| Crystal | Space group | System | Theory | Remark | m_e* [m₀] | measured |
|---|---|---|---|---|---|---|
| tetragonal ordered AlAs0.5Sb0.5 | P-4m2 | (001) plane strained biaxially by +3%, remaining dimensions unchanged | revPBE | - | 0.07 | - |
| orthorhombic AgBiI4 | Imma | +1.5% [100]/[001] shear strain | r2SCAN | doubtful | 0.40 | - |
| monoclinic ordered AlP0.25As0.75 | Cm | (001) plane strained biaxially by -2.25%, remaining dimensions unchanged | GLLB-SC | - | 0.34 | - |
| trigonal Zn2PI | P3m1 | - | PBE+D3(BJ) | - | 0.18 | - |
| tetragonal Sn2AlTaO6 | P4/mmm | - | PBEsol | doubtful | 0.40 | - |
| Cs2S3 | Cmc21 | - | PW91 | - | 0.68 | - |
| orthorhombic ordered SnS0.5Se0.5 | Pmn2_1 | (010)-plane biaxial strain: -1.5% | rev-vdW-DF2 | doubtful | 0.23 | - |
| orthorhombic ScAgSe2 | P2_12_12_1 | - | r2SCAN | - | 1.47 | - |
| HfPtS2Se2 | - | sheet | PBEsol | - | 0.34 | - |
| CaIn2Se4 | Aem2 | - | r2SCAN | - | 0.24 | - |
| cubic SrTiO3 | Pm-3m | -1.5% uniaxial strain along [111] | rSCAN | - | 0.61 | SrTiO3 (Pm-3m): electron mass 1.5 mₑ (a cyclotron mass, at a low temperature, by quantum oscillations, on electron-doped single crystals) |
| GaIn3O6 | Pm | +1% uniaxial strain along [100] | PBEsol | - | 0.15 | - |
| HfZrSnS6 | P3m1 | - | rev-vdW-DF2 | - | 0.52 | - |
| Ga4TeSe2S | Cm | +1.2% biaxial strain in the (001) plane | rev-vdW-DF2 | - | 0.18 | - |
| TiO2-II | Pbcn | (100)-plane biaxial strain: -0.75% | PBE | doubtful | 2.08 | unstrained TiO2 (anatase, I41/amd): electron mass 1 m_e (single crystal) |
| ZrS2 | P21/c | +2.4% biaxial strain in the (001) plane, other dimensions held | PBEsol | - | 0.63 | - |